{"compound": "orthorhombic La-Y-Pt compound LaYPt2", "space_group": "Amm2", "method": "GAM", "density of states within about 0.2 eV of the Fermi level [states/eV per atom]": 0.723, "mean Fermi velocity [10⁵ m/s]": 4.278}
{"compound": "hexagonal Sr-Pt-Ga compound SrPtGa", "space_group": "P-6m2", "method": "PET-OMAD-S (machine-learned potential)", "formation energy [eV/atom]": -0.79}
{"compound": "RbCsNa2SeS", "space_group": "Imm2", "method": "PBEsol", "hole mass (harmonic mean over directions) [m_e]": 1.143, "shear modulus (Hill average) [GPa]": 10.58, "Young's modulus (Hill average) [GPa]": 27.29, "Poisson's ratio (Hill average)": 0.290, "longitudinal speed of sound in a polycrystal [km/s]": 3.211}
{"compound": "rhombohedral osmium ruthenium selenide Os3RuSe8", "space_group": "R-3", "method": "mBEEF", "remark": "doubtful: it includes the strain energy of another functional's geometry", "energy of mixing from RuSe2 and OsSe2 in the Pa-3 structure [meV/atom]": -1.050}
{"compound": "cubic Ca-Zn-La compound CaZn2La", "space_group": "Fm-3m", "method": "r2SCAN+D4", "density of states within about 0.2 eV of the Fermi level [states/eV per atom]": 0.681}
{"compound": "NbRu2Cu", "space_group": "Fm-3m", "method": "r2SCAN", "volume [Å³/atom]": 14.2}
{"compound": "tetragonal Hf-Ru-Ga compound Hf3Ru2Ga", "space_group": "P4/mmm", "method": "r2SCAN", "remark": "doubtful", "volume [Å³/atom]": 17.3}
{"compound": "B19 TiAu", "space_group": "Pmma", "system": "+0.5% equibiaxial strain in (001)", "method": "MS-PBEl", "density of states within about 0.2 eV of the Fermi level [states/eV per atom]": 0.788, "mean Fermi velocity [10⁵ m/s]": 3.452, "spin polarisation near the Fermi level [%]": 16.06, "largest spin moment on one atom [μB]": 0.835, "energy relative to the unstrained cell [meV/atom]": 0.453, "mean in-plane stress, positive in tension [GPa]": 1.047, "measured": "unstrained TiAu (orthorhombic Pmma): ordered moment 0.15 μB (for Ti, neutron diffraction)"}